Simulation summary

- tetragonal SrIrAs (No. 109): DFT (r2SCAN) average volume per atom 22.7 A^3/atom
- orthorhombic MgCdZnO3 (No. 33): DFT (r2SCAN) formation enthalpy -1.89 eV/atom
- cubic Cs6BaCl8 (No. 225): DFT (r2SCAN) formation enthalpy -2.37 eV/atom
- rutile MoO2 (P42/mnm): hybrid DFT (HSE06) average volume per atom 11.1 A^3/atom [observed: volume = 11.02 Å³/atom (diffraction)]
- tetragonal Bi2InO2S2Cl (No. 107): r²SCAN+rVV10 formation enthalpy -1.12 eV/atom
- trigonal K2NaLiNb4O8 (No. 164): r²SCAN+rVV10 average volume per atom 11.3 A^3/atom
- tetragonal TiW4Si3 (No. 140), (101) surface: DFT (r2SCAN) E_surf 2.32 J/m2
- orthorhombic FeGeS2 (No. 31): r²SCAN+rVV10 magnetic moment per atom 0.00 μB per atom
- monoclinic ScCrF5 (No. 14): r²SCAN+U calculated electronic band gap 2.80 eV
- Ir2O3 (R-3c): DFT (r2SCAN) magnetic moment per atom 0.00 μB per atom
- Na2FeAlMo2O10 (P-6m2): r²SCAN+U ρ_calc 3.79 g cm⁻³, formation energy with respect to competing phases 86 meV per atom
- tetragonal Cu2FeAlTe4 (No. 115): hybrid DFT (HSE06) calculated minimum direct band gap 1.01 eV, calculated band gap including spin-orbit coupling 0.94 eV, ρ_calc 5.48 g cm⁻³, formation energy with respect to competing phases 43 meV per atom
- tetragonal ScRuSn2 (No. 136): DFT (r2SCAN) ρ_calc 7.24 g cm⁻³, formation energy with respect to competing phases 217 meV per atom, E_coh 4.49 eV/atom, density of states at the Fermi level 0.78 per eV per atom
- NdCu2O4 (C2/c): DFT (r2SCAN) (remark: 4f moments left out) maximum magnetic moment on an individual atom 0.56 μB, magnetisation μ_0M 0.00 T, energy gain of the FM state over the most stable alternative spin configuration -2 meV per magnetic atom
- Sn2MoO4 (P42/m): HSE06+D3 magnetic moment per atom 0.00 μB per atom
- monoclinic SrNi2C2 (No. 5): DFT (r2SCAN) magnetic moment per atom 0.00 μB per atom
- tetragonal Sr2YSnN3 (No. 132): DFT (r2SCAN) magnetic moment per atom 0.00 μB per atom
- tetragonal KMn3CuAs3 (No. 129): DFT (r2SCAN) average volume per atom 20.6 A^3/atom
- orthorhombic YCo (No. 62), double counting: fixed, bands: pbesol, kelvin: 600: PBEsol+DMFT at 600 K with a fixed double counting, paramagnetic energy gap from paramagnetic DMFT 0.0 eV, DMFT quasiparticle mass enhancement m*/m_b 1.40, γ_DMFT per f.u. 5.4 mJ/(mol K²), maximum single-axis long-lived local moment of the paramagnetic phase from DMFT 0.30 μB, largest instantaneous local magnetic moment along one axis from DMFT 1.46 μB
- MgIn2SnP4 (I-42m), light: sun, lifetime: 1, gap: HSE06, bands: semilocal: a photovoltaic cell's simulation (drift-diffusion, with HSE06's gap and AMSET on r²SCAN's bands) solar-to-electric conversion efficiency 17.7 %, Voc (solar illumination) 1.12 V, short-circuit responsivity under the solar spectrum 190 mA/W, FF (solar illumination) 83 %
- monoclinic V3CoNi2Si3 (No. 14), (011) surface: DFT (r2SCAN) E_surf 2.55 J/m2
- rhombohedral FeAl2VO6 (No. 146), start: HSE06: G₀W₀@HSE06 bandgap from single-shot GW on top of HSE06 2.73 eV, smallest same-spin direct gap from G0W0 on top of HSE06 2.80 eV, splitting between majority- and minority-spin conduction band edges in HSE06-based G0W0 1.89 eV, valence band edge spin splitting (HSE06+G0W0) 1.79 eV
- rhombohedral FeVO3 (No. 148), transition: Curie: HSE06 fit to orders, Monte Carlo T_C from J_ij fitted to HSE06 energies of spin configurations 483 K [observed: FeVO3 (phase not stated): Curie temperature = 445 K (approximate; small spontaneous net moment vanishes, vibrating coil magnetometer)]
- orthorhombic La4SbO4I (No. 65), (031) surface: r²SCAN+D4 E_surf 0.91 J/m2